Computed values

TaPt9Ga2 in P4/mmm, neutral Ga vacancy, 24-atom cell; r2SCAN+SOC; electronic DOS in a window of about ±0.4 eV centered on the Fermi energy 0.552 states/eV per atom
tetragonal Al2AuZr in P4/mmm, #123, Zn_{Al}, 1 of 16 replaced; DFT-r2SCAN; electronic DOS in a window of about ±0.4 eV centered on the Fermi energy 0.381 states/eV per atom
trigonal GaRhMg in P31m, #157, neutral V_{Ga}, cell size N_atoms = 27; BLYP; electronic DOS in a window of about ±0.4 eV centered on the Fermi energy 0.411 states/eV per atom
trigonal RuZrP in P31m, #157; DFT-PBEsol (remark: doubtful: the average over energy may be far from the value at the Fermi level itself, and can even change the other way); electronic DOS in a window of about ±0.4 eV centered on the Fermi energy 0.516 states/eV per atom
triclinic Ga2Hf4S in P-1, #2; optB88-vdW; electronic DOS in a window of about ±0.4 eV centered on the Fermi energy 0.609 states/eV per atom
monoclinic Ga3In3AsSb5 in Cm, #8, neutral As_{Ga} (next to 1 As and 3 Sb), cell size N_atoms = 36; v2-sregTM; electronic DOS in a window of about ±0.4 eV centered on the Fermi energy 0.103 states/eV per atom
delta′-Ti2N, Al_{Ti}, 25% Al doping; MS1; electronic DOS in a window of about ±0.4 eV centered on the Fermi energy 0.424 states/eV per atom
cubic AlFe2Ge in Fm-3m, #225, Si_{Ge}, 1 of 8 replaced; DFT-r2SCAN; electronic DOS in a window of about ±0.4 eV centered on the Fermi energy 0.755 states/eV per atom; spin polarisation near the Fermi level -27.47 %; maximum local spin moment 0.203 μ_B
scheelite-type CrErO4; DFT-r2SCAN; electronic DOS in a window of about ±0.4 eV centered on the Fermi energy 0.253 states/eV per atom; spin polarisation near the Fermi level 98.83 %; maximum local spin moment 2.941 μ_B
tetragonal Ni5GeAs in P4/mmm, #123, neutral V_{Ge}, cell size N_atoms = 28; DFT-HSE06 (remark: doubtful: the average over energy may be far from the value at the Fermi level itself, and can even change the other way); electronic DOS in a window of about ±0.4 eV centered on the Fermi energy 0.223 states/eV per atom
tetragonal Cu2AgI4 in P-42m, #111, neutral I_{i}, cell size N_atoms = 28; vdW-DF; electronic DOS in a window of about ±0.4 eV centered on the Fermi energy 0.742 states/eV per atom
Hf3Sn2Se5Te5 in P1, neutral Se vacancy (site 5 of 5), 30-atom cell; HISS; electronic DOS in a window of about ±0.4 eV centered on the Fermi energy 0.232 states/eV per atom
tetragonal Ir2NbTiY in I-4m2, #119; DFT-HSE06; electronic DOS in a window of about ±0.4 eV centered on the Fermi energy 0.515 states/eV per atom
rhombohedral RhCuTi3Zr3Hf4 in R3m, #160; DFT-PBEsol; electronic DOS in a window of about ±0.4 eV centered on the Fermi energy 1.192 states/eV per atom
NbW2Mo8 in C2/m; r2SCAN+SOC; electronic DOS in a window of about ±0.4 eV centered on the Fermi energy 0.517 states/eV per atom
tetragonal SnLa3O2 in I4/mmm, #139, neutral V_{La} (4-fold site), cell size N_atoms = 30; DFT-r2SCAN; electronic DOS in a window of about ±0.4 eV centered on the Fermi energy 0.233 states/eV per atom
CaFe3O5 in Cmcm; HLE17; electronic DOS in a window of about ±0.4 eV centered on the Fermi energy 0.337 states/eV per atom; spin polarisation near the Fermi level -99.44 %; maximum local spin moment 3.925 μ_B; vs experiment: ordered moment = 4.124 μB (for Fe, 5 K, neutron powder diffraction)
cubic Mo15Ta in Pm-3m, #221, neutral V_{Mo} (site 2 of 4), cell size N_atoms = 32; DFT (LDA); electronic DOS in a window of about ±0.4 eV centered on the Fermi energy 0.632 states/eV per atom
3R-NbSe2, Cl_{Se} (site 1 of 2), 1 of 32 replaced; DFT (LDA) (remark: doubtful: the cells may differ in a second way, such as a distortion that only some of them made, so their differences needn't come from the stated change); electronic DOS in a window of about ±0.4 eV centered on the Fermi energy 0.674 states/eV per atom
hexagonal MoNb3N4 in P-6m2, #187, C_{N} (next to 6 Nb), 25% C doping; DFT-r2SCAN; electronic DOS in a window of about ±0.4 eV centered on the Fermi energy 0.328 states/eV per atom
ScTaFe4 in F-43m, neutral Ta-on-Sc antisite, 24-atom cell; optB86b-vdW; electronic DOS in a window of about ±0.4 eV centered on the Fermi energy 1.031 states/eV per atom; spin polarisation near the Fermi level -12.18 %; net μ_spin per cell 25.36 μ_B; maximum local spin moment 1.842 μ_B
Ti5B6 in Cmmm, Zr substituting for Ti (site 3 of 3), 1 in 20; DFT-r2SCAN; electronic DOS in a window of about ±0.4 eV centered on the Fermi energy 0.447 states/eV per atom
MgCoSn in P4/nmm; DFT-r2SCAN; electronic DOS in a window of about ±0.4 eV centered on the Fermi energy 0.626 states/eV per atom; spin polarisation near the Fermi level -8.62 %; maximum local spin moment 0.781 μ_B
cubic Pd7Fe in Fm-3m, #225, Ni_{Fe}, 1 of 4 replaced; DFT-HSE06; electronic DOS in a window of about ±0.4 eV centered on the Fermi energy 0.578 states/eV per atom; spin polarisation near the Fermi level -71.08 %; net μ_spin per cell 22.64 μ_B; maximum local spin moment 3.857 μ_B